Computed values

formula & symmetry & system & theory & remark & result & lab value \\
\hline
Sc3GaAl2N6 & Cm, monoclinic & - & r²SCAN & doubtful: it includes the strain energy of another functional's geometry & formation energy per atom -1.59 eV atom⁻¹ & - \\
AgAlSeS & I2_12_12_1, orthorhombic & -3% biaxial strain parallel to (001), zero out-of-plane strain & HSE & - & calculated energy band gap 2.93 eV & - \\
Sc4Al3N7 & R-3m, rhombohedral & biaxially strained by -1% in the (0001) plane & r²SCAN & - & electron band mass 0.37 mₑ & - \\
rutile manganese(II) fluoride & P4_2/mnm, tetragonal & - & GGA-PBEsol & - & minimum optical phonon frequency ω_min at the Γ point (imaginary modes negative) 52.37 cm⁻¹ & - \\
B1 indium nitride & - & - & r²SCAN & - & bulk modulus K 186 GPa & bulk modulus = 170 GPa (rocksalt) \\
TiSi3C4 & P3m1 & - & GFN1-xTB (tight binding) & without LO-TO splitting & top zone-centre optical mode 780 cm⁻¹ & - \\
HfTi5C3N3 & Cm, monoclinic & - & GFN1-xTB (tight binding) & - & bulk modulus K 229 GPa & - \\
W2MoReS8 & Cm, monoclinic & - & PBE+D3(BJ) & - & unit-cell parameter a 24.76 Å; b lattice parameter 3.144 Å; c-axis length 5.454 Å; density 7.268 g/cm3; mean nearest-neighbor separation 2.396 Å; angle β between the conventional lattice vectors a and c 102.7 deg & - \\
Sb2AlP3 & Cm, monoclinic & - & PET-OMat-S (machine-learned potential) & - & volume per atom 20.8 Å³ per atom & - \\
Zn2SSe & P3m1, trigonal & - & GGA-PBE & - & orientationally averaged effective hole mass (harmonic average) 0.379 mₑ & - \\
Li2TaNbO6 & C2, monoclinic & biaxially strained by -1.5% in the (001) plane & HSE06@PBE & - & calculated Eg^dir 5.794 eV & - \\
SnGe & P63/mmc & - & WC & doubtful & density of states N(E) averaged over approximately EF ± 0.2 eV 0.496 states/eV per atom & - \\
Ti2TaVSi4 & Pmmm, orthorhombic & -0.75% axial strain in the [010] direction & r²SCAN & - & longest Ta bond length in the first coordination shell 2.903 Å; mean transverse normal strain 0.167 % & - \\
wurtzite gallium phosphide & P6_3mc, hexagonal & +1.5% axial strain in the [1-100] direction & PW91 & - & calculated Eg^dir 1.211 eV & GaP (wurtzite, P63mc): band gap = 2.13 eV (nanostructure, 4 K) \\
AlGaP2 & P3m1, trigonal & biaxially strained by +1% in the (0001) plane & GFN1-xTB (tight binding) & - & elastic strain energy 2.117 meV/atom; half-trace of the in-plane stress tensor (compression negative) 1.519 GPa & - \\
Ru5GeSi4 & R-3m, rhombohedral & [1-100]–[11-20] shear strain: +3.6% & r²SCAN & - & density of states N(E) averaged over approximately EF ± 0.2 eV 0.137 states/eV per atom; elastic strain energy 5.613 meV/atom; τ 4.006 GPa & - \\
tin dioxide & - & 2D form, uniaxial strain εyy = +2%, y in-plane and ⊥ shortest lattice vector & rSCAN & - & calculated energy band gap 3.24 eV & - \\
CuNiInF6 & P4_2nm, tetragonal & - & PBE+U & - & volume per atom 13.3 Å³ per atom & - \\
Ni3GeSi & Cmcm & +3% shear strain between [001] and [100] & LDA & - & calculated energy band gap 0.00 eV & - \\
titanium orthosilicate & Cmmm, orthorhombic & - & LDA & - & electron band mass 0.82 mₑ & - \\
Pb3Ti2SnO9 & P4mm, tetragonal & - & LDA & - & calculated Eg^dir 2.023 eV & - \\
In2SeS & - & 2D form & MS2 & doubtful & E_vac − E_VBM 6.25 eV & - \\
Ga6Te3Se2S & - & 2D form, uniaxial strain of +6% parallel to the shortest primitive vector & r²SCAN & doubtful & conduction band minimum below the vacuum level 4.48 eV & - \\
WTiO4 & Cmmm, orthorhombic & under uniaxial strain of +1% in the [001] direction, other dimensions fixed & GGA-PBEsol & - & mean nearest-neighbor separation 1.977 Å; d_min(Ti–first shell) 1.972 Å; longest Ti bond length in the first coordination shell 2.003 Å & - \\